SG4 run on CaSnTe2 (space group P4/mmm) finished: cell volume per atom = 31.2 Å³ per atom
DFT-HSE06 run on TiSi2-type TiGe2, +0.5% biaxial strain in the (001) plane finished: cell volume per atom = 15.8 Å³ per atom [experiment: unstrained TiGe2 (Fddd): volume 15.97 Å³/atom (diffraction)]
rigid-ion Morse (force field) run on Ti2GeO6 (space group P-31m) finished: cell volume per atom = 10.0 Å³ per atom
PET-OMat-S (machine-learned potential) run on Mo2BSi (space group P63/mmc) finished: cell volume per atom = 13.2 Å³ per atom
DFT-PBEsol run on GaAgSeTe (space group No. 9), at 3 GPa finished: cell volume per atom = 25.7 Å³ per atom
rev-vdW-DF2 run on Ge3Pb11 (space group No. 160) finished: cell volume per atom = 39.8 Å³ per atom
DFT (LDA) run on CaSr2BN3 (space group No. 123) finished: cell volume per atom = 15.6 Å³ per atom
rVV10 run on GaGeSbSe4 (space group No. 160) finished: cell volume per atom = 25.3 Å³ per atom
PBEsol+D3 run on ZnNaSO4F (space group No. 15) finished: cell volume per atom = 11.3 Å³ per atom
DFT-PBEsol run on MgGd3O (space group Pm-3m) (remark: not the ground state) finished: cell volume per atom = 22.4 Å³ per atom
PET-OMat-S+D3(BJ) (machine-learned potential) run on TaLi7O6 (space group No. 146), +1.2% biaxial strain in the (0001) plane finished: cell volume per atom = 9.2 Å³ per atom
DFT-PBEsol run on AgLi3Cl4 (space group No. 160) finished: cell volume per atom = 21.4 Å³ per atom